Computed values

[HSE] Tl₂SnPbTe₃ in Cm: V/N = 37 Å³ per atom
[PET-OMAD-S (machine-learned potential)] WPd₃ in I4/mmm: V/N = 15 Å³ per atom
[SevenNet-0 (machine-learned potential)] Sr₃AlO in Pm3̄m: V/N = 28 Å³ per atom
[PET-MAD-S 1.6 (machine-learned potential)] pseudobrookite-type aluminum titanate, (100) plane strained biaxially by +1.5%: V/N = 10 Å³ per atom
[HSE] Hf₂Ti₂O in P3̄m1: V/N = 16 Å³ per atom
[HISS] Ni₃In₂Bi in P6/mmm: V/N = 17 Å³ per atom
[LDA] CrAl in Pm3̄m (remark: not the ground state): V/N = 13 Å³ per atom
[r²SCAN] Sc2WB6 in P6/mmm: V/N = 9 Å³ per atom
[HSE12] zirconium monogermanide in Cmcm, (001) plane strained biaxially by +1.5%: V/N = 19 Å³ per atom
[r²SCAN] ZrRhSb in F-43m: V/N = 21 Å³ per atom
[rVV10] MgZnPb₂Br₈ in C2/m, [010] axis strained uniaxially by -3%: V/N = 30 Å³ per atom
[Stillinger-Weber (force field)] Zn₂SSe in P3m1: V/N = 21 Å³ per atom
[AM05] SnSi₃ in P3m1, at p = 2 GPa: V/N = 23 Å³ per atom
[MACE-MPA-0+D3(BJ) (machine-learned potential)] Al₃BAs₄ in Amm2: V/N = 21 Å³ per atom
[MS0] NaCaBi in F-43m: V/N = 35 Å³ per atom
[OFR2] PtNiGeSi in Pmn2₁: V/N = 14 Å³ per atom
[BEEF-vdW] B19 TiPt: V/N = 16 Å³ per atom [experimental value: TiPt (Pm-3m): volume 16.26 Å³/atom (diffraction)]
[mBEEF] CdIn₂SiN₄ in I4̄2m, at p = 5 GPa: V/N = 13 Å³ per atom
[LDA] HgCdC₄N₄S₄ in I4̄, [100] axis strained uniaxially by -3%: V/N = 18 Å³ per atom
[r²SCAN] Cu₂SiS₂Te in Imm2, at p = 12 GPa: V/N = 18 Å³ per atom
[HSE06+D3(BJ)] N₂IBrCl₂ in P1̄: V/N = 29 Å³ per atom
[r2SCAN+SOC] Sr₂SnPbSi in Pm: V/N = 31 Å³ per atom
[HSE] Zr₂TaNb₅S₁₂ in P1: V/N = 21 Å³ per atom
[r2SCANh] cadmium oxide in Pm3̄n: V/N = 20 Å³ per atom [experimental value: CdO (Fm-3m): volume 12.94 Å³/atom (diffraction)]
[HSE] TiTaMo₂Ge₂ in P4mm: V/N = 16 Å³ per atom
[r²SCAN] AlB₄N₅ in R3m, at p = 15 GPa: V/N = 6 Å³ per atom
[PET-OMat-S (machine-learned potential)] B₅N₂P₂As in I4̄m2, at p = 2.5 GPa: V/N = 10 Å³ per atom
[r²SCAN] NaCl-type gallium telluride, [111] axis strained uniaxially by -3%: V/N = 25 Å³ per atom [experimental value: unstrained GaTe (C2/m): volume 29.94 Å³/atom (diffraction)]
[MACE-MPA-0+D3(BJ) (machine-learned potential)] trigonal Se in P3121: V/N = 29 Å³ per atom [experimental value: volume 27.10 Å³/atom (diffraction)]
[LDA] Rh₂Ni₂Mg₃In in Fmmm: V/N = 14 Å³ per atom
[r²SCAN] Al₂Ir in Pmmm: V/N = 14 Å³ per atom
[HSE] Hf₂ZrTi₃N₆ in C2/m, [100] axis strained uniaxially by +0.8%: V/N = 11 Å³ per atom